1. Rb2CuAuBr6 (I4/mmm): r2SCAN+rVV10 hole mass (in the ab plane) 0.21 m_e, hole mass (along c) 0.75 m_e
2. CsNiIrBr6 (P312): r2SCAN+U+rVV10 hole mass (in the ab plane) 7.0 m_e, hole mass (along c) 10 m_e
3. MgH2P2O7 (C2/c): DFT-r2SCAN hole mass (along a) 3.9 m_e, hole mass (along b) 4.4 m_e
4. Cu2OF2 (Fddd): DFT-r2SCAN hole mass (along c) 2.5 m_e, hole mass (along b) 2.7 m_e, hole mass (along a) 11 m_e
5. 2H-WS2: r2SCAN+rVV10 hole mass (in the ab plane) 0.63 m_e, hole mass (along c) 0.75 m_e [observed: WS2 (single layer, P63/mmc): hole mass 0.4 m_e (monolayer, film, 110 K, ARPES)]
6. CsYP2Se4S3 (C2): r2SCAN+rVV10 hole mass (along [101]) 1.0 m_e, hole mass (along b) 2.3 m_e, hole mass (at 17° from [10−1]) 6.8 m_e
7. K3Y2SbTe6 (C2/m): r2SCAN+rVV10 hole mass (at 2° from a) 0.83 m_e, hole mass (along b) 0.91 m_e, hole mass (at 2° from the normal to the ab plane) 13 m_e
8. InOF (P4_12_12): DFT-r2SCAN hole mass (in the ab plane) 3.2 m_e, hole mass (along c) 3.9 m_e
9. RbBaVF6 (P3m1): r2SCAN+U hole mass (in the ab plane) 15 m_e
10. Li2Sc2USe6 (C2/m): DFT-r2SCAN hole mass (along b) 11 m_e, hole mass (at 8° from the normal to the bc plane) 19 m_e, hole mass (at 8° from c) 41 m_e
11. Ba2BiAlSe5 (Cmc2_1): r2SCAN+rVV10 hole mass (along a) 0.83 m_e, hole mass (along c) 1.1 m_e, hole mass (along b) 1.9 m_e
12. (C4H4N2)(C6H2O4Cl2) (P-1): r2SCAN+rVV10 hole mass (at 11° from [110]) 4.6 m_e, hole mass (at 23° from the normal to the bc plane) 8.2 m_e